Within r²SCAN+rVV10, Hg(CNO)2 (R-3m, #166) is found to have a lowest optical vibration of 42 cm⁻¹, a highest vibration at Γ, with the longitudinal shift of 2334 cm⁻¹, a total width of the hyperbolic ranges of 161 cm⁻¹ and a lowest polar vibration of 42 cm⁻¹.

Measurements on ZrNb6 (phase not stated) find a superconducting temperature of 10.8 K. Within anisotropic Eliashberg theory in PBEsol, ZrNb6 (I4/mmm, #139) is found to have a superconducting temperature by anisotropic Eliashberg theory of 18.6 K.

Within r²SCAN+rVV10, SrB6O10 (P1) is found to have a calculated least direct gap of 6.64 eV.

In the lab, LiMgPO4 (Pnma) shows a volume of 10.05 Å³/atom (diffraction). LiMgPO4 (I-4) was studied in DFT-r2SCAN, where its volume equals 11.7 Å³/atom.

Within DFT-r2SCAN, GeSb2 (Pnma, #62) is found to have an energy of formation of 0.07 eV/atom.

Rb2Al2As2O7 (P-3m1) was studied in DFT-HSE06, where its calculated band gap equals 5.66 eV.

Within DFT-r2SCAN, LiDyTi2O6 (R3, #146) is found to have a hydrostatic piezoelectric coefficient of 18.4 pC/N, a least principal strain coefficient in a field along the polar axis of 0.0 pC/N, a largest piezoelectric shear coefficient of 150.4 pC/N and a largest coupling of a shear thickness vibration of 61.3 %.

Li2In3 (P4/nmm, #129) was studied in DFT-r2SCAN, where its density equals 5.66 g/cm³, its energy above competing phases equals 44 meV/atom, its cohesive energy equals 2.35 eV/atom and its states at Fermi level equals 0.36 per eV per atom.

Experiment gives MnAs (P63/mmc) an ordered moment of 2.7 μB (NiAs type, powder, for Mn, 293 K, magnetic form factor extrapolated to zero scattering vector, neutron diffraction) and a saturation magnetisation of 1.09 T (0 K). Within DFT-PBE, NiAs-type MnAs is found to have a largest atomic moment of 2.87 μB, a magnetisation of 1.05 T, a size of the spin polarisation at Fermi level of 27 % and a lead of parallel spins over the best other order of 2 meV per magnetic atom.

Within r²SCAN+rVV10, AlSiS3 (P-31m, #162) is found to have an energy of formation of -0.92 eV/atom.

Within DFT-r2SCAN, Zn2P2S6 (C2/m, #12) is found to have a hole mass in the lightest direction of 0.53 mₑ, a hole mass in the heaviest direction of 5.03 mₑ, a holes' distance to the next band at their edge of 0.71 eV, an electrons' least distance to the next band, among the states near their edge of 1.06 eV and a least vertical distance from the holes' band to the next, near its edge, in r2SCAN of 0.39 eV.

Cs6S3Br7 (P2, #3) was studied in r²SCAN+rVV10, where its net moment equals 0.00 μB/atom.

Within r²SCAN+rVV10, ThRhBi (F-43m, #216) is found to have a hole mass in the heaviest direction of 0.34 mₑ, a holes' distance to the next band at their edge of 0.00 eV, an electrons' least distance to the next band, among the states near their edge of 0.45 eV, a holes' least distance to the next band, among the states near their edge of 0.00 eV and a mean mass of the heavier carrier of 0.34 mₑ.

Within DFT-r2SCAN, RbHClF (Cm, #8) is found to have a calculated band gap of 5.85 eV.

Co2MnIn (Fm-3m) was studied in DFT-r2SCAN (remark: the magnetic order is undecided), where its largest atomic moment equals 3.64 μB, its magnetisation equals 0.00 T, its size of the spin polarisation at Fermi level equals 0.0 % and its lead of parallel spins over the best other order equals -2 meV per magnetic atom.

Within derived from HSE06 and from r²SCAN's bands fitted to HSE06's (with spin-orbit coupling), CsNbCl6 (R-3, #148) (temperature: 300, bands: hse06, carriers: holes, doping: 19) is found to have a calculated band gap with spin-orbit coupling of 3.35 eV.